Calculations on Ca3Mg3La4 (P2/m) with DFT-r2SCAN (remark: doubtful: the cells may differ in a second way, such as a distortion that only some of them made, so their differences needn't come from the stated change) yield an average volume per atom of 34.3 Å^3/atom.

Calculations on tungstenite (tungsten disulfide) (#194) with r2SCAN+rVV10 yield an average volume per atom of 18.1 Å^3/atom. When WS2 (P63/mmc) is measured, the volume is 17.68 Å³/atom (diffraction).

Calculations on Cd1 Mg2 S2 Se4 Zn3 (#1) (under biaxial strain of -1.5% in the (100) plane) with PET-OMat-S (machine-learned potential) yield an average volume per atom of 24.0 Å^3/atom.

Calculations on corundum-type indium(III) oxide (#167) (under biaxial strain of -1.5% in the (112̄0) plane) with DFT-PBEsol yield an average volume per atom of 12.5 Å^3/atom. As measured, unstrained In2O3 (R-3c) has a volume of 12.61 Å³/atom (diffraction).